Simulation summary

Formula; Space group; System; Functional; Remark; V/N [Å^3/atom]; experiment
cubic TiLi3; Pm-3m, #221; -; MACE-MPA-0 (machine-learned potential); -; 18.0; -
tetragonal La3In4Ge; I4/mcm, #140; under biaxial strain of +1.5% in the (110) plane; CHGNet 0.3.0 (machine-learned potential); -; 29.0; -
tetragonal MoB; I41/amd, #141; -; PET-OMAD-S (machine-learned potential); -; 10.2; volume 10.23 Å³/atom (diffraction)
K2Na2V2O7; P63/mmc; -; PBE+U; -; 20.7; -
tetragonal Cu2NiO3; P42/mmc, #131; -1.2% uniaxial strain parallel to [110]; PET-MAD-S 1.6 (machine-learned potential); -; 10.3; -
orthorhombic GeSb2S2Te2; Imm2, #44; -; r2SCAN; -; 30.5; -
LaAu3Al7; R-3c; -; r2SCAN; -; 18.5; -
monoclinic CaHfTa2O8; P2, #3; -0.8% uniaxial strain parallel to [001]; optB88-vdW; -; 12.5; -
orthorhombic InAl3P2As2; Pmm2, #25; -1.6% uniaxial strain parallel to [100]; MACE-MPA-0 (machine-learned potential); -; 23.2; -
Zr3Ti5Si8; Pmm2; at 2 GPa; PBE; -; 15.9; -
trigonal InAlP2; P3m1, #156; P3m1-ordered, unlike-pair fraction 33%; PBEsol; -; 22.8; -
TaVO5; P2/m; +2% biaxial strain in the (001) plane; PET-MAD-S 1.6 (machine-learned potential); doubtful: it relaxed to a cell whose proportions differ from the given one's by over 8%; 16.1; unstrained TaVO5 (Pnma): volume 16.19 Å³/atom (diffraction)
2H-SiC; P63mc; -; PBE; -; 10.4; volume 10.34 Å³/atom (diffraction)
Rb2NaBiCl6; P4/mmm; +2% biaxial strain in the (001) plane; PBE; -; 35.0; -
zincblende ZnSe; -; under biaxial strain of +3% in the (001) plane; PBEsol; -; 22.8; unstrained ZnSe (F-43m): volume 22.76 Å³/atom (diffraction)
SrNi2Ge2; I4/mmm; -; PET-OMat-S (machine-learned potential); -; 18.1; -
tetragonal Cd2ZnSe3; I-4m2, #119; under biaxial strain of +3% in the (001) plane; PET-OMat-S (machine-learned potential); -; 28.2; -
TaMoC2; R-3m; -; PBEsol; -; 10.6; -
SbSe3; P4/mmm; -; PBE+D3(BJ); -; 23.6; -
hexagonal diamond Si; P63/mmc, #194; -; modified Tersoff (force field); -; 20.1; Si (Fd-3m): volume 20.02 Å³/atom (diffraction)
cubic NaPb; Pm-3m, #221; -; r2SCAN; -; 27.2; NaPb (I41/acd): volume 31.04 Å³/atom (diffraction)
monoclinic Be3Zn3S4Se2; Cm, #8; -0.5% uniaxial strain parallel to [001]; PBE; -; 18.2; -
hexagonal ThHg2; P63/mmc, #194; under biaxial strain of -3.6% in the (10-10) plane; PBEsol; -; 24.1; unstrained ThHg2 (P63/mmc): volume 25.12 Å³/atom (diffraction)
Li3Al2; R-3m; +2.4% biaxial strain in the (11-20) plane; r2SCAN; -; 16.8; -